Computed values

Formula & Symmetry & Theory & Result & lab value \\
\hline
Bi2Cs2KSc & Ibam & r2SCAN+rVV10 & mean atomic volume 44.0 Å³/atom & - \\
Ba4Au3Bi & I4/mmm & r2SCAN & plasma frequency 2.80 eV; root-mean-square Fermi velocity 3.98 ×10⁵ m/s; product of electrical resistivity ρ and carrier mean free path λ 25.9 ×10⁻¹⁶ Ω m²; ωp,min 2.62 eV; largest principal value of ωp 2.89 eV; ρλ product along the best axis 22.6 ×10⁻¹⁶ Ω m² & - \\
AgAl6Zn & Amm2 & r2SCAN & spectral position of the reflectivity minimum 540 nm; reflectivity at the dip 81 % & - \\
RbCaAlS3 & Cmcm & r2SCAN+rVV10 & E(VB) − E(VB−1) 0.00 eV & - \\
BiMoO6Sn & P42nm & HSE06 & calculated smallest valence-to-conduction band separation at the same k-point 1.95 eV & - \\
Hf5Ga3 & P63/mcm & r2SCAN & mean atomic volume 19.5 Å³/atom & volume = 19.48 Å³/atom (diffraction) \\
Bi2Pb2Se5 & P-3m1 & r2SCAN+rVV10 & bulk modulus 40 GPa & - \\
ordered SrSn0.5Ge0.5 & P21/m & r2SCAN & closest Sn–Ge contact distance 2.80 Å; closest Sr–Ge contact distance 3.33 Å & - \\
H4LiTa & P4/mmm & r2SCAN & zz component of the Li electric-field-gradient tensor in its principal axis system -0.06 ×10²¹ V/m²; EFG asymmetry parameter η at the Li site 0.00; Li NQCC (absolute value) 0.055 MHz; highest Li NQR frequency 0.028 MHz; zz component of the Ta electric-field-gradient tensor in its principal axis system 7.05 ×10²¹ V/m²; EFG asymmetry parameter η at the Ta site 0.00 & - \\
CoIrMn6 & Amm2 & r2SCAN & mean atomic volume 13.6 Å³/atom & - \\
AsEu2Rb2Sb & P4mm & r2SCAN+rVV10 & μ0M 0.68 T & - \\
CuMnCr4S8 & F-43m & r2SCAN + spin-orbit coupling & copper orbital moment m_orb for S ∥ a 0.018 Bohr magnetons; chromium orbital moment m_orb for S ∥ a -0.019 Bohr magnetons & - \\